Formula, Symmetry, Case, Method, Remark, Result, lab value
cesium mercury iodide Cs2Hg3I8, Cm, on the r2SCAN+rVV10 structure, G0W0@PBE, -, calculated Eg 3.02 eV, -
intermetallic CaZn2, Imma, -, PBE+D3, -, elastic stiffness c33 75.8 GPa; elastic stiffness c44 23.5 GPa; elastic stiffness c66 18.3 GPa, -
uranium silicide USi2, I41/amd, -, optB86b-vdW, in its own antiferromagnetic order, magnetic moment 0.00 Bohr magnetons per atom, -
Ca3Al2Si3O12 garnet, -, -, r2SCAN, "of the electrons alone, at long wavelengths", index of refraction 1.75; optical birefringence 0.000, refractive index = 1.734 (at 589 nm)
Ba2InSbSe5, Cmc21, -, AM05, -, formation energy from the elements -1.18 eV atom⁻¹, -
orthorhombic CaTa2O6, -, -, r2SCAN, -, lattice constant a 11.093 Å; lattice constant b 7.505 Å; length of lattice vector c 5.363 Å, "a = 11.068, b = 7.505, c = 5.378 Å (diffraction, on the paper's own axes)"
potassium sodium tin selenide K3NaSn3Se8, P4/nbm, -, vdW-DF2, -, lattice constant a 8.432 Å; length of lattice vector c 14.187 Å, -
bismuthinite (Bi2S3), -, -, r²SCAN+D4, -, elastic stiffness c33 65.6 GPa; elastic stiffness c44 32.6 GPa; elastic stiffness c66 5.5 GPa, -
B2 YCu, -, -, r2SCAN, -, formation energy from the elements -0.22 eV atom⁻¹, "formation enthalpy = -39 kJ/mol, or -0.2 eV/atom"
RbC8, Fddd, -, PBE, -, volume 13.7 Å³ per atom, -
infinite-layer LaNiO2, -, -, PBE0, -, μ_spin(Ni) 1.01 Bohr magnetons, -
intermetallic YAu3, Pmmn, -, vdW-DF2, -, volume 22.7 Å³ per atom, -
C15 ScIr2, -, -, SCAN, -, volume 16.2 Å³ per atom, volume = 16.53 Å³/atom (diffraction)
Zn3P2S8, P-4n2, -, revPBE+D3, -, calculated smallest direct gap 2.27 eV, band gap = 3.12 eV (optical)
barium yttrium gallium telluride Ba2YGaTe5, Cmc21, -, optB86b-vdW, -, lattice constant a 4.478 Å; lattice constant b 20.118 Å; length of lattice vector c 13.976 Å, "a = 4.441, b = 20.035, c = 14.053 Å (153 K, diffraction, on the paper's own axes)"
Bi12GeO20, I23, on the r2SCAN structure, r²SCANh, -, calculated smallest direct gap 3.95 eV, -
Pb5(PO4)3Cl, P63/m, -, r²SCANh, -, volume 15.2 Å³ per atom, volume = 15.14 Å³/atom (diffraction)
CsYTe3O8, R-3, -, PBE0, -, calculated Eg 5.45 eV, -
barium nickel tantalum oxide Ba3NiTa2O9, P-3m1, -, HSE06, in its own antiferromagnetic order, magnetic moment 0.00 Bohr magnetons per atom, -
cubic Laves phase LuAl2, Fd-3m, -, HSE06, -, lattice constant a 7.765 Å, a = 7.743 Å (X-ray diffraction)
spinel-type K2Cd(CN)4, -, -, LAK, -, compression modulus 22 GPa, -
eitelite Na2Mg(CO3)2, -, -, "vdW-DF2, Reuss's bound, as under hydrostatic pressure", -, compression modulus 67 GPa, "bulk modulus = 71.1 GPa (single crystal, synchrotron single-crystal XRD in a diamond-anvil cell to 13.7 GPa)"
sodium indium selenide NaInSe2, R-3m, -, optB86b-vdW, -, formation energy from the elements -0.83 eV atom⁻¹, -
spinel FeCr2S4, Fd-3m, -, vdW-DF-cx, -, formation energy from the elements -0.66 eV atom⁻¹, "formation enthalpy = -488 kJ/mol (at 298 K, by galvanic cell measurements)"